{"compound": "AlBN2", "space_group": "Cm", "system": "(010) surface, slab thickness = 5.4 Å", "method": "HSE06@PBE", "computed bandgap [eV]": 3.34}
{"compound": "HfPdSi", "space_group": "Pnma", "system": "V_{Pd}^× defect, 24-atom supercell", "method": "GGA-PBE", "average outward displacement of the defect's nearest neighbors [Å]": -0.035, "largest host-atom relaxation distance [Å]": 0.096}
{"compound": "2H-WTe2", "system": "nanosheet, 3-layer", "method": "r2SCAN+rVV10", "computed bandgap [eV]": 1.10, "experiment": "WTe2 (1T' monolayer, Pmn21): band gap 0.06 eV (monolayer, film, doped, ARPES)"}
{"compound": "TiTa2Nb2N5", "space_group": "I4/mmm", "system": "V_{Ta}^× defect, 50-atom host supercell, chemical potentials taken from the elemental phases", "method": "GGA-PBEsol", "defect formation enthalpy ΔHf [eV]": -0.07}
{"compound": "MgZnO2", "space_group": "Cmmm", "system": "(100) surface, 3.9 Å film", "method": "r²SCAN", "surface energy [J/m²]": 3.22}
{"compound": "IrCo3Si4", "space_group": "R3", "system": "V_{Si}^× defect (next to 5 Co, 2 Ir and 6 Si), 32-atom supercell", "method": "GGA-PBE", "average outward displacement of the defect's nearest neighbors [Å]": -0.025, "largest host-atom relaxation distance [Å]": 0.156}
{"compound": "Y2AlSc4N7", "space_group": "C2/m", "method": "GGA-PBE", "remark": "doubtful: the gap is so narrow that the bands may be inverted", "conduction-band effective mass [m0]": 0.24}
{"compound": "Zr3CN", "space_group": "R-3", "system": "O_{i}^× defect, 30-atom supercell", "method": "DFT-LDA", "electronic DOS in a window of about ±0.4 eV centered on the Fermi energy [states/eV per atom]": 0.488}
{"compound": "MnCoAl2", "space_group": "P4/mmm", "system": "(110) surface, slab thickness = 7.9 Å", "method": "GGA-PBEsol", "workfunction [eV]": 4.77}
{"compound": "Ba2SnO4", "system": "(001) film, about 13 Å thick, with Sr for the outermost Ba", "method": "rev-vdW-DF2", "CBM depth below vacuum [eV]": 2.11}
{"compound": "La2Bi", "space_group": "I4/mmm", "system": "Hf_{La} defect (5-fold site), site fraction 1/20", "method": "RPBE", "remark": "doubtful: it includes the strain energy of another functional's geometry", "substitution energy [eV]": 2.28}
{"compound": "GaInN2", "space_group": "R-3m", "system": "Si_{In} defect, site fraction 1/7", "method": "r²SCAN", "remark": "doubtful: it includes the strain energy of another functional's geometry", "substitution energy [eV]": -0.82}